First-principles data

crystal, space group, case, method, remark, result, measured
CsTlIn2I4, P2/m, +1% uniaxial strain along [010], HSE06, -, calculated smallest direct gap 2.752 eV, -
Sn₂ZrS₃Se₃, "P3m1, trigonal", at p = 1 GPa, PBEsol+SOC, -, calculated smallest direct gap 1.023 eV, -
MgZnSe2, R-3m, -1% biaxial strain in the (0001) plane, AM05, -, calculated smallest direct gap 0.613 eV, -
BaWSe₄, "I4₁/a, tetragonal", -, HSE06, -, calculated smallest direct gap 1.752 eV, -
Au2CdSiSe4, I-42m, -, HSEsol, -, calculated smallest direct gap 0.394 eV; hole conductivity effective mass (directional harmonic mean) 0.127 m_e, -
CaMg₂S₃, "Immm, orthorhombic", -, N12-SX, -, calculated smallest direct gap 4.307 eV, -
CdMgSTe, Pmm2, -, revPBE0, -, calculated smallest direct gap 2.678 eV, -
2H delafossite YCuO₂, -, (10-10)-plane biaxial strain: -1.6%, HSE06, -, calculated smallest direct gap 4.046 eV, -
YSi₂NbO₈, "I-4m2, tetragonal", in the LaSi₂NbO₈ lattice, sX-LDA, -, calculated smallest direct gap 3.762 eV, -
epsilon-bismuth oxide, -, (100)-plane biaxial strain: +1.5%, DD-r2SCANH, -, calculated smallest direct gap 3.970 eV, "unstrained Bi2O3 (β, tetragonal, P-421c): band gap = 2.58 eV"
CuGa₂AsS₂, "I-4m2, tetragonal", uniaxially strained by -1% along [100], HSE06, -, calculated smallest direct gap 1.143 eV; E_strained − E_unstrained 0.728 meV/atom; tension-positive uniaxial stress -1.157 GPa, -
barium orthovanadate, "R-3m, rhombohedral", at p = 8 GPa, B1WC, -, calculated smallest direct gap 5.535 eV, "Ba3V2O8 (rhombohedral, R-3m) at ambient pressure: optical gap = 4.0 eV (fundamental absorption boundary, optical absorption)"
Al₂NP, "Pmn2₁, orthorhombic", (001)-plane biaxial strain: +2%, PBEsol, doubtful: the gap is so narrow that the bands may be crossed or inverted, calculated smallest direct gap 0.105 eV, -
CsNaCdSe₂, "I-4m2, tetragonal", in the CsNaCdS₂ lattice, r2SCANh, -, calculated smallest direct gap 2.485 eV, -
CdSiPAs, I212121, -, HSE06, -, calculated smallest direct gap 1.852 eV, -
RbGaH₄, "F-43m, cubic", -, TASK, -, calculated smallest direct gap 7.269 eV, -
NaAgMgSiTe₄, "I-4, tetragonal", -, HSE06, -, calculated smallest direct gap 2.461 eV, -
Ba₂BiInS₅, "Cmc2₁, orthorhombic", -, CAM-B3LYP, -, calculated smallest direct gap 5.811 eV, -
NaMg₂AlS₄, "I-42m, tetragonal", (100)-plane biaxial strain: -2.4%, HSE06, -, calculated smallest direct gap 4.578 eV, -
aluminum monoxycarbide, "P-4m2, tetragonal", (001)-plane biaxial strain: -2%, HSE06, -, calculated smallest direct gap 2.096 eV, -
wurtzite CdO, P63mc, -, HSE06, -, calculated smallest direct gap 1.125 eV, "CdO (Fm-3m): smallest direct gap = 2.22 eV (polycrystal, optical, degenerate n-type, annealed at 800 C, Burstein shifted, photocurrent spectroscopy)"
cesium oxide, "P4₂/mnm, tetragonal", -, ωB97X, -, calculated smallest direct gap 5.658 eV, "Cs2O (R-3m): smallest direct gap = 2.2 eV (powder, 4.2 K, optical absorption)"
calcium fluoride, "Fm-3m, cubic", -2.25% axial strain along [111] at fixed cross-section, GW (G₀W₀@r2SCAN), -, calculated smallest direct gap 11.27 eV, "unstrained CaF2 (fluorite, Fm-3m): smallest direct gap = 11.7 eV (single crystal, Γ15-Γ1 interband transition, above exciton peak, reflection spectra)"
Li₄BaAs₂, "R-3m, rhombohedral", -, RS-DDH, -, calculated smallest direct gap 1.740 eV, -
Sr2TeI2, P-3m1, -, rVV10, -, calculated smallest direct gap 3.039 eV, -
Cd₃Zn₂STe₄, "Cm, monoclinic", "(010)-plane biaxial strain: -3.6%, cell clamped out of plane", HSE06, -, calculated smallest direct gap 1.884 eV; E_strained − E_unstrained 28.34 meV/atom; mean in-plane stress σ∥ (positive = tensile) -4.436 GPa, -
Ga3InS6, R3, -, HSE06, -, calculated smallest direct gap 1.599 eV, -
MgCdZnSe3, Imm2, -, HISS+SOC, -, calculated smallest direct gap 2.601 eV, -
HfZr₂O₆, "P-31m, trigonal", -, mBJ, -, calculated smallest direct gap 4.730 eV, -
ScIn₂N₃, "P-3m1, trigonal", -, PBE0, -, calculated smallest direct gap 2.892 eV, -
CdZn4Te5, P3m1, +2% biaxial strain in the (0001) plane, PBEsol, -, calculated smallest direct gap 0.869 eV, -
Ge₃SeS₅, "R3, rhombohedral", -, HSE06+D3(BJ), -, calculated smallest direct gap 1.487 eV; hole conductivity effective mass (directional harmonic mean) 0.451 m_e, -